{"compound": "tetragonal Th3GeO8", "space_group": "I-42m, No. 121", "method": "r2SCAN meta-GGA", "magnetic moment [μB/atom]": 0.00}
{"compound": "orthorhombic Ti4InN2", "space_group": "Cmcm, No. 63", "system": "(1 3 0) slab", "method": "r2SCAN meta-GGA", "surface energy γ [J/m^2]": 1.59}
{"compound": "chalcopyrite MgSiP2", "method": "r²SCAN+rVV10", "E_f [eV/atom]": -0.52}
{"compound": "delta-Ni2Al3", "space_group": "P-3m1, No. 164", "method": "r2SCAN meta-GGA", "modulus of rigidity (G) [GPa]": 100, "E [GPa]": 244, "experiment": "Young's modulus 229 GPa (nanoindentation)"}